Simulation summary

## Pb₃Cd₂Se₂Te₃ (R3m, no. 160)
r2SCAN results
calculated smallest direct gap: 1.089 eV

## RaSb₂O₆ (P3̄1m, no. 162), biaxially strained by +3% in the (0001) plane
HSE06 results
calculated smallest direct gap: 3.975 eV
energy relative to the unstrained cell: 23.71 meV/atom
mean in-plane stress, positive in tension: 7.687 GPa

## MnAg₆Pt₂ (Immm, no. 71), FM
PBEsol results
net moment: 0.50 μB/atom

## ZrTi3B2 (P-1)
HISS results
calculated band gap: 0.00 eV

## VGaF3 (Pm-3m), +2% biaxial strain in the (001) plane
HSE06 results
density: 4.014 g/cm³
mean distance to the nearest neighbour: 2.257 Å
shortest distance from F to its first shell of neighbours: 2.055 Å
longest distance from F to its first shell of neighbours: 2.114 Å
strain normal to the (001) plane: -0.850 %

## MgZn₂HgSe₄ (I4̄, no. 82)
mBJ results
calculated smallest direct gap: 2.065 eV

## CCl₃F₃Si (C2/m, no. 12), under 3 GPa
HSE06+D3 results
calculated smallest direct gap: 7.751 eV

## PtPd2Se6 (C2/m)
rVV10 results
volume: 21.2 Å³/atom

## SrAuIn (Pnma, no. 62), biaxially strained by +0.75% in the (001) plane
PBEsol results
calculated band gap: 0.00 eV

## InScSe₂ (P4/mmm, no. 123)
HSE06 results
calculated band gap: 0.00 eV

## NbCoGe (Pnma, no. 62)
AM05 results
density of states within about 0.4 eV of the Fermi level: 0.625 states/eV per atom

## CaZn (P4/mmm, no. 123)
RPA@r²SCAN results
energy of formation: -0.17 eV/atom

## Zr₆SiAs₂ (P6̄2m, no. 189), fixed Zr₆SiSb₂ cell
PET-OMAD-S (machine-learned potential) results
shear modulus (Hill average): 49.60 GPa
Young's modulus (Hill average): 124.7 GPa
elastic constant C11: 152.5 GPa
elastic constant C12: 54.54 GPa
elastic constant C13: 58.92 GPa
elastic constant C33: 123.5 GPa

## GaB4As3PSb (P1), at 6 GPa
HSE06 results
remark: doubtful
mean electron mass: 0.29 m_e

## Fe₇Pt (I4/mmm, no. 139)
EAM (force field) results
elastic constant C44: 128.0 GPa
Poisson's ratio (Hill average): 0.311
longitudinal speed of sound in a polycrystal: 5.536 km/s
transverse speed of sound in a polycrystal: 2.901 km/s
elastic Debye temperature: 427.3 K

## Hf₂Si₃C₂Ge₃ (R3m, no. 160)
PET-MAD-S 1.6 (machine-learned potential) results
volume: 17.8 Å³/atom

## Cs₄CdSc₂Cl₁₂ (R3̄m, no. 166)
AM05 results
calculated smallest direct gap: 3.507 eV

## Ta3TiC2Ge2 (P3m1)
RPA@r²SCAN results
energy of formation: -0.64 eV/atom

## Cu₄Cd₂Ge₂SeSTe₆ (Cm, no. 8), biaxially strained by -1.5% in the (001) plane
PET-MAD-S 1.6+D3(BJ) (machine-learned potential) results
energy relative to the unstrained cell: 3.329 meV/atom
mean in-plane stress, positive in tension: -1.389 GPa

## CaTiCl₆ (R3̄, no. 148)
PBEsol results
transverse speed of sound in a polycrystal: 2.206 km/s
elastic Debye temperature: 250.7 K

## LaRu2In2B (P4/mmm)
HSE06 results
calculated band gap: 0.00 eV

## Zr₂Co₂Ni (Immm, no. 71)
EAM (force field) results
shear modulus (Hill average): 39.26 GPa
Young's modulus (Hill average): 108.0 GPa
Poisson's ratio (Hill average): 0.376
longitudinal speed of sound in a polycrystal: 4.997 km/s
transverse speed of sound in a polycrystal: 2.228 km/s
elastic Debye temperature: 303.0 K

## Ni₄BGe (P4/mmm, no. 123)
HSE06 results
energy of formation: -0.12 eV/atom

## VSnIrS₆ (Cm, no. 8)
HSE06+D3(BJ) results
calculated smallest direct gap: 1.016 eV

## NaNCO (R3m, no. 160), biaxially strained by +2.4% in the (0001) plane
PBEsol results
volume: 14.7 Å³/atom
experimental value: unstrained NaNCO (R3m): volume 13.93 Å³/atom (diffraction)

## AgCuZn4 (C2/m), -4.5% biaxial strain in the (100) plane
HSE06 results
remark: doubtful: it relaxed to a cell whose proportions differ from the given one's by over 8%
calculated band gap: 0.00 eV

## SnNi₃S₄ (P4̄3m, no. 215)
GAM results
lowest optical phonon at the zone centre (negative if imaginary): 82.35 cm⁻¹

## TiS₂Br₂ (C2/m, no. 12)
CAM-B3LYP results
calculated smallest direct gap: 4.992 eV

## K₃TeO₃F₃ (R3, no. 146), biaxially strained by +1.5% in the (0001) plane
r2SCAN results
energy relative to the unstrained cell: 1.356 meV/atom
mean in-plane stress, positive in tension: 1.055 GPa

## Mo₃Se₄Te₂ (P3m1, no. 156)
r²SCANh results
calculated smallest direct gap: 1.226 eV

## MgZn₂SSe₂ (Imm2, no. 44)
HSE06 results
calculated smallest direct gap: 2.826 eV
shear modulus (Hill average): 25.61 GPa
Young's modulus (Hill average): 67.40 GPa
Poisson's ratio (Hill average): 0.316
longitudinal speed of sound in a polycrystal: 4.791 km/s
transverse speed of sound in a polycrystal: 2.486 km/s

## Co₄Ni₅In (P4/mmm, no. 123)
HSE06 results
remark: doubtful: the cell isn't fully relaxed
calculated band gap: 0.00 eV